{"compound": "VTaO4", "space_group": "#113", "method": "MACE-MPA-0 (machine-learned potential)", "average volume per atom [Å3/atom]": 11.5}
{"compound": "tellurium (Te)", "space_group": "#221", "system": "ε_biax = +2% in the (001) plane", "lab value": "unstrained Te (P3121): volume 34.00 Å³/atom (diffraction)", "method": "PET-MAD-S 1.6 (machine-learned potential)", "average volume per atom [Å3/atom]": 33.4}
{"compound": "BiSbTe3", "space_group": "#156", "method": "r²SCAN+D3(BJ)", "average volume per atom [Å3/atom]": 33.8}
{"compound": "tetragonal iron hemiboride", "space_group": "#140", "lab value": "volume 9.24 Å³/atom (diffraction)", "method": "PET-OMat-S (machine-learned potential)", "average volume per atom [Å3/atom]": 9.0}
{"compound": "Sn8Pb2Se5Te5", "space_group": "#8", "method": "r²SCAN", "average volume per atom [Å3/atom]": 31.0}
{"compound": "KCsCl2", "space_group": "#63", "method": "PBEsol", "average volume per atom [Å3/atom]": 34.6}
{"compound": "Al4ZnMgO8", "space_group": "#216", "method": "PBE", "average volume per atom [Å3/atom]": 9.7}
{"compound": "Al2GaYO6", "space_group": "#146", "system": "R3 site ordering, fraction of unlike pairs = 100%", "method": "MACE-MPA-0 (machine-learned potential)", "average volume per atom [Å3/atom]": 10.3}
{"compound": "InAl2AsBi2", "space_group": "#8", "method": "PBE", "average volume per atom [Å3/atom]": 31.5}
{"compound": "lead zirconate titanate 50/50 (Pb2ZrTiO6)", "space_group": "#107", "system": "ε_biax = +1% in the (100) plane", "method": "PET-OMAD-S (machine-learned potential)", "average volume per atom [Å3/atom]": 13.5}
{"compound": "Cu2ZnSnS4", "space_group": "I-4", "lab value": "volume 20.02 Å³/atom (293 K, diffraction)", "method": "LDA", "average volume per atom [Å3/atom]": 19.0}
{"compound": "wurtzite SiGe", "method": "r²SCAN", "average volume per atom [Å3/atom]": 21.4}
{"compound": "bismuth orthotantalate (BiTaO4)", "space_group": "#65", "lab value": "BiTaO4 (Pnna): volume 13.72 Å³/atom (diffraction)", "method": "PBEsol", "average volume per atom [Å3/atom]": 14.1}
{"compound": "ZrHf3O8", "space_group": "#38", "system": "-2% [001] uniaxial strain", "method": "r²SCAN", "average volume per atom [Å3/atom]": 10.9}
{"compound": "RuCoAl2", "space_group": "Fm-3m", "system": "-1.6% uniaxial strain along [111]", "method": "PET-OMat-S (machine-learned potential)", "average volume per atom [Å3/atom]": 12.5}
{"compound": "BiInS2", "space_group": "#187", "method": "PBE", "average volume per atom [Å3/atom]": 30.6}